Computed values

Task: estimate the DFT (r2SCAN) result for SSeSn [Cc] (uniaxial [010] strain of +1.6%).
Answer: theoretical band gap 2.0 eV
In experiments on SSeSn (alloy, P-3m1), the band gap is 1.59 eV (nanostructure, diffuse reflectance).

Q: What does PET-MAD-S 1.6 (machine-learned potential) give for Cs2PdAgF6 [Fm-3m]?
A: The formation energy is -2.2 eV per atom.

Q: What does DFT (PBEsol) give for N3Ti2Zr [I4/mmm]?
A: The density of states within about 0.2 eV of the Fermi level is 0.379 states/eV per atom.

Task: estimate the revTPSS result for MoWO5 [I4mm] (remark: doubtful: it includes the strain energy of another functional's geometry).
Answer: formation energy -1.7 eV per atom

Q: What does DFT (PBEsol) give for RbZrBr3 [P63/mmc]?
A: The lattice constant a is 7.851 Å, the lattice constant c is 5.665 Å, the density is 4.573 g/cm³, the mean distance to the nearest neighbour is 2.924 Å, the shortest distance from Br to its first shell of neighbours is 2.765 Å and the longest distance from Br to its first shell of neighbours is 2.765 Å.

Q: What does PBEsol+D3(BJ) give for Se [P3121] (+3% biaxial strain in the (0001) plane, other dimensions held) (remark: doubtful: the gap is so narrow that the bands may be inverted)?
A: The hole mass (harmonic mean over directions) is 0.153 m_e.
Experimentally, unstrained Se (trigonal, P3121) has a hole mass of 1.4 m_e (density-of-states).

Task: estimate the revPBE result for MgAl2S4 [Fd-3m].
Answer: volume 20 Å³ per atom
Experiment gives MgAl2S4 (Pnma) a volume of 19.10 Å³/atom (diffraction).

Task: estimate the DFT (r2SCAN) result for NaLaTi2O6 (sodium lanthanum titanate) [Pmm2] (P = 5 GPa) (remark: doubtful).
Answer: mean electron effective mass 0.62 electron masses